First-principles data

ordered Ba$_{0.5}$Ca$_{0.5}$Cu$_{2}$O$_{4}$ (Cmmm) by r2SCAN => mean atomic volume 14.2 Å3/atom
NdWBO6 (P21) by r2SCANh (remark: 4f levels left out) => computed minimum direct band gap 5.25 eV, bandgap calculated with spin–orbit coupling (SOC) 4.89 eV
ordered Fe$_{7}$Ga$_{0.5}$Al$_{0.5}$ (Cmmm) by r2SCAN => ρ 7.65 g/cm³, energy above the lowest-energy combination of other phases 23 meV atom⁻¹, cohesive energy per atom 4.55 eV atom⁻¹, density of states at the Fermi level 0.54 per eV per atom
BaBeSiSe4 (Ama2), (110) slab by r2SCAN => surface energy σ 0.29 J/m^2
(010)-oriented NaPrSnSe$_{3}$ surface (Imm2) by r2SCAN+rVV10 => surface energy σ 0.72 J/m^2
Li2SiSb (P4/mmm) by r2SCAN, from the optical spectrum => ħω_p (Drude) 8.23 eV
Rb$_{4}$KTlCd$_{2}$Ga$_{2}$Se$_{8}$ (P2$_{1}$), temperature: 300 by Boltzmann equation in r2SCAN => orientation-averaged phonon thermal conductivity at 300 K from r²SCAN Boltzmann transport calculations 0.27 W m⁻¹ K⁻¹, smallest eigenvalue of the κ$_{L}$ tensor at 300 K (r2SCAN-BTE) 0.22 W m⁻¹ K⁻¹, max/min LTC anisotropy at 300 K (DFT-r2SCAN + BTE) 1.59, mean relative spectral width of the phonon modes at 300 K from Boltzmann transport theory at the r²SCAN level 6.19 %, off-diagonal share of the lattice thermal conductivity at 300 K from r2SCAN Boltzmann transport 52.93 %
Hf$_{3}$SiO$_{8}$ (P$\bar{4}$3m) by r2SCAN => ρ 9.20 g/cm³, energy above the lowest-energy combination of other phases 69 meV atom⁻¹, cohesive energy per atom 7.43 eV atom⁻¹
Ru$_{2}$Te$_{5}$ (Pbcn) by Meep, on r2SCAN+rVV10 => extinction ratio of the wire-grid polariser at a wavelength of 365 nm 43.2 dB, wire-grid polarizer transmittance at 365 nm 63 %
Mg$_{2}$GaAlO$_{5}$ (Ima2) by TASK => computed TASK lowest direct band gap minus fundamental band gap 0.00 eV
MgAgAs-type LuAuSn by r2SCAN => mean atomic volume 24.0 Å3/atom; vs measured: volume 23.58 Å³/atom (diffraction)
Tl3Ir5Te10 (C2/m) by HSE06 => computed band gap 0.00 eV
Mn$_{3}$GeO$_{8}$ (Pm) by r2SCAN (remark: without scattering by spins) => κ$_{lat}$ along the a axis at 300 K from the phonon Boltzmann equation in r2SCAN 28.99 W m⁻¹ K⁻¹, κ$_{lat}$,b (300 K, BTE, r2SCAN) 65.85 W m⁻¹ K⁻¹, c-axis lattice thermal conductivity at 300 K from the Boltzmann transport equation with r2SCAN 27.24 W m⁻¹ K⁻¹, isotopically pure average lattice thermal conductivity at 300 K (r2SCAN, BTE) 41.35 W m⁻¹ K⁻¹, r2SCAN Boltzmann-transport lattice thermal conductivity κ$_{l}$ along the best-conducting direction at 300 K 65.85 W m⁻¹ K⁻¹
LiMoO$_{2}$ (F$\bar{4}$3m) by strained cells' stresses (r2SCAN) => longitudinal elastic constant supplied to AMSET 338 GPa
(01$\bar{1}$5)-oriented MgTe surface (R$\bar{3}$m) by r2SCAN+rVV10 => surface energy σ 0.58 J/m^2
HfTa2O7 (Pnna) by r2SCAN => magnetization M 0.00 Bohr magnetons per atom